First-principles data

Crystal; Space group; System; measured; Theory; Remark; V/N [Å3/atom]
rock-salt HfN; Fm3̄m, #225; -; volume = 11.53 Å³/atom (diffraction); WC; -; 11.4
WS3; P4/nmm; -; -; PBE; -; 33.0
BiSb; R3m; +4.5% uniaxial strain along [0001]; -; MACE-MPA-0 (machine-learned potential); doubtful: it relaxed to a cell whose proportions differ from the given one's by over 8%; 35.4
Ga3Al2Sb5; R3m; +3% uniaxial strain along [11-20]; -; PBE; -; 30.6
orthorhombic Sr₂ScTaO₆; Amm2, #38; -; -; SevenNet-0 (machine-learned potential); -; 13.7
tetragonal FeNi₂; I4/mmm, #139; -; -; SevenNet-0 (machine-learned potential); -; 10.7
CaAl2HfO6; Imm2; -; -; PBEsol; -; 9.9
tetragonal La₆CdInC₂; P4/mmm, #123; -; -; SevenNet-0 (machine-learned potential); -; 28.8
rock-salt AgBr; -; -; volume = 24.04 Å³/atom (diffraction); PBEsol+D3(BJ); -; 21.9
orthorhombic ordered SrZr₀.₅Ti₀.₅O₃; Pmm2, #25; -; -; MACE-MPA-0 (machine-learned potential); -; 13.8
cubic Li₂Ca; Fd3̄m, #227; -; volume = 28.94 Å³/atom (diffraction); vdW-DF-cx; -; 27.9
tetragonal BaSrRuSnO₆; I4̄, #82; -; -; MACE-MPA-0 (machine-learned potential); -; 13.8
orthorhombic Ti₃TaAl₈; Imm2, #44; ε_biax = -1% in the (010) plane; -; PBEsol; -; 15.4
hexagonal ordered Hf₀.₅Ti₀.₅B₂; P6/mmm, #191; uniaxial strain ∥ [0001]: +3.6%; -; r²SCAN; -; 9.4
LaGa2; P6/mmm; -; volume = 23.79 Å³/atom (diffraction); CHGNet 0.3.0 (machine-learned potential); -; 23.8
Cd2SSe; Cm; -; -; revPBE+D3(BJ); -; 26.8